| formula | symmetry | case | theory | remark | result | lab value |
|---|---|---|---|---|---|---|
| InGa$_{3}$Sb$_{4}$ | Pm | - | r2SCAN meta-GGA | - | lattice constant a 7.252 Å; b-axis lattice constant 4.393 Å; unit-cell parameter c 7.628 Å | - |
| ZnGaAlS$_{4}$ | I-4 | - | r2SCAN meta-GGA | - | lattice constant a 5.306 Å; unit-cell parameter c 10.39 Å | - |
| Ti$_{6}$PtAu | Pm-3 | Au-site Pd (PdAu), 1 in 4 | r2SCAN meta-GGA | - | lattice constant a 5.048 Å; avg. dopant–NN distance (12 neighbors) 2.816 Å; relative change in volume per atom -0.308 % | - |
| Ni$_{2}$Ge (dinickel germanide) | P6$_{3}$/mmc | Ni-site Pt (PtNi) (14-fold site), 1 in 24 | r2SCAN meta-GGA | - | lattice constant a 3.994 Å; unit-cell parameter c 5.069 Å; avg. dopant–NN distance (14 neighbors) 2.659 Å; relative change in volume per atom 1.440 % | - |
| In2Al2PSb3 | P-4m2 | - | r2SCAN meta-GGA | - | lattice constant a 4.387 Å; unit-cell parameter c 12.41 Å | - |
| Ba$_{2}$Ag$_{5}$BiS$_{6}$ | C2/m | - | r2SCAN meta-GGA | - | lattice constant a 13.85 Å; b-axis lattice constant 4.234 Å; unit-cell parameter c 11.36 Å | - |
| Sc$_{6}$ReO$_{12}$ | R-3 | - | HSE06 hybrid DFT | - | lattice constant a 9.241 Å; unit-cell parameter c 8.687 Å; D$_{calc}$ 5.024 g/cm3; average nearest-neighbour interatomic distance 1.988 Å; shortest interatomic distance 1.907 Å | a = 9.248, c = 8.72 Å (single crystal, single-crystal X-ray diffraction) |
| L10 VIr | P4/mmm | Ni substituting for Ir, 1 in 16 | r2SCAN meta-GGA | - | lattice constant a 2.725 Å; unit-cell parameter c 3.644 Å; avg. dopant–NN distance (12 neighbors) 2.659 Å; relative change in volume per atom -0.793 % | - |
| Zr$_{5}$GaSn$_{2}$ | I4/mcm | - | r2SCAN meta-GGA | - | lattice constant a 11.19 Å; unit-cell parameter c 5.522 Å; D$_{calc}$ 7.329 g/cm3; average nearest-neighbour interatomic distance 2.869 Å; shortest interatomic distance 2.761 Å | - |
| Ta$_{2}$Nb$_{3}$Ni | R-3m | - | r2SCAN meta-GGA | - | lattice constant a 5.265 Å; unit-cell parameter c 12.83 Å; D$_{calc}$ 11.31 g/cm3; average nearest-neighbour interatomic distance 2.758 Å; average distance between Nb and its 6 nearest neighbours 2.630 Å | - |
| Pb$_{5}$STe$_{4}$ | C2/m | Pb-site Na (NaPb) (next to 6 Te), 1 in 15 | r2SCAN meta-GGA | doubtful: the k-mesh, or the interpolation on it, may be too coarse | lattice constant a 15.06 Å; b-axis lattice constant 4.532 Å; unit-cell parameter c 11.04 Å | - |
| A15 Nb$_{3}$Ir | - | - | r2SCAN meta-GGA | - | lattice constant a 5.149 Å | a = 5.135 Å (A15) |